Computed values

TaNi2Ga (space group Fm-3m) / DFT (LDA) / electronic DOS in a window of about ±0.2 eV centered on the Fermi energy: 0.527 states/eV per atom / average Fermi velocity: 3.733 10⁵ m/s
TaWN (space group P3m1) / PET-MAD-S 1.6 (machine-learned potential) (remark: without LO-TO splitting) / top zone-centre optical mode: 552 cm^-1
alpha-molybdenum diboride / DFT (PBEsol) / second-order elastic constant C13: 236.5 GPa / second-order elastic constant C33: 426.9 GPa / second-order elastic constant C44: 164.0 GPa / Hill-averaged Poisson ratio: 0.268 / longitudinal wave velocity of the polycrystalline aggregate: 8.587 km/s / transverse wave speed c_T in a polycrystalline solid: 4.835 km/s
SiSn (space group P-6m2), +0.75% biaxial strain in the (0001) plane / DFT (PBE) / energy difference ΔE with respect to the unstrained lattice: 1.349 meV per atom / average in-plane stress (tensile positive): 0.969 GPa
hcp lanthanum (space group P6_3/mmc), -2.25% biaxial strain in the (10-10) plane / DFT (PBEsol) / volume per atom: 33.4 Å³/atom [measured: unstrained La (Fm-3m): volume = 37.13 Å³/atom (diffraction)]
CaB6 (space group Pm-3m) / PET-OMAD-S (machine-learned potential) / longitudinal wave velocity of the polycrystalline aggregate: 9.843 km/s / transverse wave speed c_T in a polycrystalline solid: 5.449 km/s / θ_D^el: 837.5 K [measured: Debye temperature = 1085 K]
TiNbRu2 (space group P4/mmm) / DFT (PBEsol) / volume per atom: 14.7 Å³/atom
ordered PbTe0.5Se0.5 (space group P4/mmm) / DFT (LDA) / volume per atom: 30.6 Å³/atom
Pd2AgSn (space group P-6m2) / DFT (PBEsol) / electronic DOS in a window of about ±0.2 eV centered on the Fermi energy: 0.365 states/eV per atom / average Fermi velocity: 6.627 10⁵ m/s / second-order elastic constant C11: 115.8 GPa / second-order elastic constant C12: 127.8 GPa / second-order elastic constant C13: 97.61 GPa / second-order elastic constant C33: 181.9 GPa
zinc-blende BP (space group F-43m), +3.38% shear strain between [110] and [001] / DFT (PBEsol) / Hill-averaged Poisson ratio: 0.135 / longitudinal wave velocity of the polycrystalline aggregate: 11.34 km/s / transverse wave speed c_T in a polycrystalline solid: 7.367 km/s / θ_D^el: 1064 K [measured: unstrained BP (F-43m): Poisson's ratio = 0.19; unstrained BP (adamantine, F-43m): Debye temperature = 975 K (single crystal)]
TiAgCuAl (space group P4mm) / DFT (r2SCAN) / phonon-limited in-plane resistivity ρ_ab at 300 K: 15.48 micro-ohm cm / ρ_c (phonon-limited, 300 K): 21.12 micro-ohm cm / electron MFP at 300 K: 7.072 nm
GaAlSb2 (space group P3m1) / PET-OMAD-S (machine-learned potential) / volume per atom: 28.8 Å³/atom
tungsten (W), -3% biaxial strain in the (001) plane, other dimensions held / DFT (r2SCAN) / phonon-limited in-plane resistivity ρ_ab at 300 K: 4.103 micro-ohm cm / ρ_c (phonon-limited, 300 K): 4.292 micro-ohm cm / electron-phonon interaction constant lambda: 0.269 / electron MFP at 300 K: 20.62 nm [measured: unstrained W (Im-3m): resistivity = 5.6 μΩ cm (bulk), resistivity = 5.49 μΩ cm (conductivity), electron–phonon coupling constant = 0.28 (by McMillan's formula)]
beta-lithium nitride (space group P6_3/mmc) / PET-OMAD-S (machine-learned potential) / second-order elastic constant C44: 48.11 GPa / Hill-averaged Poisson ratio: 0.207 / longitudinal wave velocity of the polycrystalline aggregate: 8.987 km/s / transverse wave speed c_T in a polycrystalline solid: 5.464 km/s / θ_D^el: 883.4 K [measured: Li3N (alpha, hexagonal, P6/mmm): Debye temperature = 670 K (single crystal, calorimetric, heat-pulse relaxation calorimetry)]
hexagonal close-packed lutetium, at 8 GPa / DFT (PBEsol) / electronic DOS in a window of about ±0.2 eV centered on the Fermi energy: 1.520 states/eV per atom / direction-averaged Drude plasma frequency: 5.056 eV / in-plane Drude plasma frequency: 4.342 eV / Drude plasma frequency for light polarized along c: 6.242 eV / direction-averaged ρλ: 8.146 10⁻¹⁶ Ω m² / basal-plane resistivity scaling figure of merit (ρ_0λ): 11.12 10⁻¹⁶ Ω m²
AlCu (space group P3m1) / DFT (PBE) / electronic DOS in a window of about ±0.2 eV centered on the Fermi energy: 0.313 states/eV per atom
NaCuO2 (space group C2/m) / DFT (PBEsol) / minimum optical phonon frequency ω_min at the Γ point (imaginary modes negative): 149.6 cm^-1 / average lattice thermal conductivity at 300 K: 16.51 W m⁻¹ K⁻¹ / mean κ_lat of the monoisotopic crystal at T = 300 K: 16.65 W m⁻¹ K⁻¹
YScNi2Bi2 (space group P-4m2) / PET-OMAD-S (machine-learned potential) / bulk elastic modulus: 88 GPa
GaAl2BN4 (space group I-42m) / PET-OMat-S (machine-learned potential) / bulk elastic modulus: 215 GPa
V3MoAl2N2 (space group P3m1) / DFT (LDA) (remark: doubtful: it includes the strain energy of another functional's geometry) / formation energy from the elements: -0.99 eV per atom
CaCuO2 (space group P4/mmm), at 20 GPa / DFT (PBEsol) / basal-plane resistivity scaling figure of merit (ρ_0λ): 11.14 10⁻¹⁶ Ω m² / ρ_0λ along c: 401.4 10⁻¹⁶ Ω m²
gallium(III) arsenide (GaAs), at 0.5 GPa / DFT (r2SCAN) / volume per atom: 22.7 Å³/atom [measured: GaAs (F-43m) at ambient pressure: volume = 22.59 Å³/atom (diffraction)]
YScInN3 (space group P3m1) / PET-MAD-S 1.6 (machine-learned potential) / Voigt–Reuss–Hill shear modulus: 105.6 GPa / E_VRH: 263.3 GPa / second-order elastic constant C11: 338.5 GPa / second-order elastic constant C12: 98.59 GPa / second-order elastic constant C13: 83.50 GPa / second-order elastic constant C33: 351.9 GPa
Zr2VN3 (space group P-3m1) / DFT (PBE) (remark: doubtful) / volume per atom: 11.0 Å³/atom